DFT results

| Formula | Space group | Theory | Average volume per atom [Å^3/atom] | measured |
|---|---|---|---|---|
| MnPt5As | No. 123 | SevenNet-l3i5 (machine-learned potential) | 16.2 | - |
| LuCuAs2 | P4/nmm | MACE-MPA-0 (machine-learned potential) | 18.1 | - |
| scandium(III) telluride | No. 167 | PBEsol | 29.1 | Sc2Te3 (Fddd): volume = 29.41 Å³/atom (298 K, diffraction) |
| ZnCdHg3S2Te3 | No. 6 | SG4 | 29.2 | - |